DFT results

AM05 predicts that LaCoGe3 (space group I4mm) has a Co spin moment of 0.00 μ_B. r2SCAN+rVV10, corrected for spin-orbit coupling gives Cs3Bi2I6Cl3 (space group P-3m1) a formation energy of -1.3 eV/atom. BLYP predicts that spinel CdCr2O4 (space group Fd-3m) has a unit-cell parameter a of 8.768 Å. In the lab, CdCr2O4 (Fd-3m) shows a = 8.57 Å (spinel structure). OFR2 predicts that L12 Mn3Ir (space group Pm-3m) has a formation energy of -0.2 eV/atom. rVV10 predicts that B6O (space group R-3m) has an orientation-averaged shear modulus G of 209 GPa, a Young's modulus of a randomly oriented polycrystal of 480 GPa, a polycrystalline Poisson's ratio ν of 0.147, a C11 of 584 GPa, a C12 of 117 GPa and a C13 of 50.1 GPa. When it is measured, the shear modulus is 207 GPa (polycrystal, 99% dense, pulse-echo ultrasound) and the Young's modulus is 470 GPa (ceramic, 298 K, with <1% boron, extrapolated to zero porosity). r2SCANh gives CoFe2O4 (cobalt ferrite) (space group Imma, orthorhombic) a calculated energy gap of 1.3 eV. optB88-vdW predicts that zinc blende aluminium arsenide has a sound velocity, longitudinal of 5.84 km/s, a transverse sound velocity vt of 3.38 km/s and a Debye temp. of 388 K. Measurements on it find a longitudinal speed of sound of 5.7 km/s (approximate, derived from GaAs/AlAs superlattice line frequencies with elastic model, along growth axis, Raman folded acoustic phonons) and a Debye temperature of 417 K (cubic, 300 K). revPBE+D3 gives chalcopyrite copper aluminum sulfide (space group I-42d, tetragonal) a formation energy of -0.8 eV/atom. PBEsol gives yttrium gallium garnet (YGG) an orientation-averaged shear modulus G of 84.3 GPa, a Young's modulus of a randomly oriented polycrystal of 217 GPa, a polycrystalline Poisson's ratio ν of 0.287, a C11 of 274 GPa, a C12 of 117 GPa and a C13 of 117 GPa. Experiment gives it a shear modulus of 92 GPa (garnet, single crystal, average from measured elastic constants, Brillouin scattering), a Young's modulus of 235 GPa (garnet, single crystal, average from measured elastic constants, Brillouin scattering), a Poisson's ratio of 0.28 (garnet, single crystal, average from measured elastic constants, Brillouin scattering), a C11 of 290.3 GPa (garnet, single crystal, 300 K) and a C12 of 117.3 GPa (garnet, single crystal, 300 K). rev-vdW-DF2 gives triclinic CuWO4 (space group P-1) a formation energy of -1.7 eV/atom. When it is measured, the formation enthalpy is -1105 kJ/mol (298 K). AM05 predicts that Mg2GeSe4 (space group Pnma) has a volume of 24 Å^3/atom. PBE+D3 gives diamond (carbon) a highest vibrational frequency at Γ including longitudinal-transverse optical splitting of 1306 1/cm. In the lab, it shows a zone-centre LO phonon of 1330 cm⁻¹ (diamond). B3LYP predicts that rock-salt LiBr (space group Fm-3m) has an electronic contribution to the dielectric constant of 3.12. As measured, it has an electronic permittivity of 3.17. revPBE predicts that γ-cuprous iodide has a highest vibrational frequency at Γ including longitudinal-transverse optical splitting of 128 1/cm and a LO(Γ) frequency of 128 1/cm. When it is measured, the zone-centre LO phonon is 151 cm⁻¹ (zincblende, 40 K). HSE06 predicts that ThOSe (space group P4/nmm) (on the r2SCAN structure) has a calculated energy gap of 1.6 eV. Measurements on it find a band gap of 1.65 eV (single crystal, single-crystal optical absorption). B3LYP predicts that o-silicon monophosphide (remark: it relaxed far from the starting structure) has a calculated energy gap of 3.0 eV. When it is measured, the band gap is 1.71 eV.